{"formula": "TiAu2", "sg": "I4/mmm", "case": "-1.5% biaxial strain in the (110) plane", "xc": "r2SCAN meta-GGA", "volume [Å³/atom]": 16.6, "measured": "unstrained TiAu2 (I4/mmm): volume = 16.74 Å³/atom (diffraction)"}
{"formula": "CaMnF6 (calcium manganese fluoride)", "sg": "C2/m, #12", "xc": "HSE06 hybrid DFT", "computed band gap [eV]": 5.46}